DFT results

[PET-OMat-S (machine-learned potential)] Hf2OsIn intermetallic (space group P4/mmm): cell volume per atom = 19.9 Å³/atom
[GGA-PBEsol] Ag4CuIn3 (space group P3m1): cell volume per atom = 18.3 Å³/atom
[GGA-PBEsol] strontium scandium sulfide SrScS2 (space group Imma), P-1-ordered: cell volume per atom = 21.3 Å³/atom
[SevenNet-0 (machine-learned potential)] EuZnIn intermetallic (space group Imm2): cell volume per atom = 25.6 Å³/atom
[r²SCAN+D3(BJ)] mercury iodide HgI (space group I4/mmm), -3% biaxial strain parallel to (001): cell volume per atom = 34.0 Å³/atom [lab value: unstrained HgI (I4/mmm): volume = 34.92 Å³/atom (150 K, diffraction)]
[r²SCAN] Sr (space group Im-3m), -0.75% biaxial strain parallel to (111): cell volume per atom = 55.0 Å³/atom [lab value: unstrained Sr (Fm-3m): volume = 56.32 Å³/atom (diffraction)]
[GFN1-xTB (tight binding)] B5N3As2 (space group Cm), +1% biaxial strain parallel to (001): cell volume per atom = 8.7 Å³/atom
[PET-OMAD-S (machine-learned potential)] Mo6SnPb intermetallic (space group Pm-3), +0.75% biaxial strain parallel to (001): cell volume per atom = 16.7 Å³/atom
[r²SCAN] Fe7Sn intermetallic (space group I4/mmm): cell volume per atom = 12.7 Å³/atom
[r²SCAN] Sc6SnGeS4 (space group C2/m), -1% uniaxial strain parallel to [010]: cell volume per atom = 19.4 Å³/atom
[GGA-PBEsol] Ba3In2As2P2 (space group Cm), +0.75% biaxial strain parallel to (001): cell volume per atom = 29.8 Å³/atom
[MS0] Mn2N (space group Pnnm), -1% biaxial strain in the (001) plane: cell volume per atom = 9.7 Å³/atom